First-principles data

- NbWO4 in Cm, two-dimensional crystal, 1 layer: PBE+D3(BJ) calculated energy gap 0.00 eV
- wurtzite GaP in P63mc, (11-20) surface, 7.7 Å film: HSE06@PBE calculated energy gap 2.43 eV; vs expt.: GaP (P63mc): band gap = 2.19 eV (nanostructure, film, 10 K, photoluminescence excitation)
- Mg2CaCl6 in C2/m, two-dimensional crystal, 2 layers: GLLB-SC calculated energy gap 9.28 eV
- BaNiF4 in Cmc21: PBEsol (remark: doubtful) calculated energy gap 0.74 eV
- Ta5NbN6 in P-62m, (10-10) surface, 9.0 Å film: PBE calculated energy gap 0.00 eV
- wurtzite zinc(II) sulfide, (10-10)-oriented surface, 6.7 Å film: LDA calculated energy gap 2.22 eV; vs expt.: bulk ZnS (2H, P63mc): band gap = 3.91 eV (2 K, gap at Gamma)
- Li3As in Fm-3m: vdW-DF calculated energy gap 1.32 eV
- AgCrP2Se6 in C2: PBE calculated energy gap 0.54 eV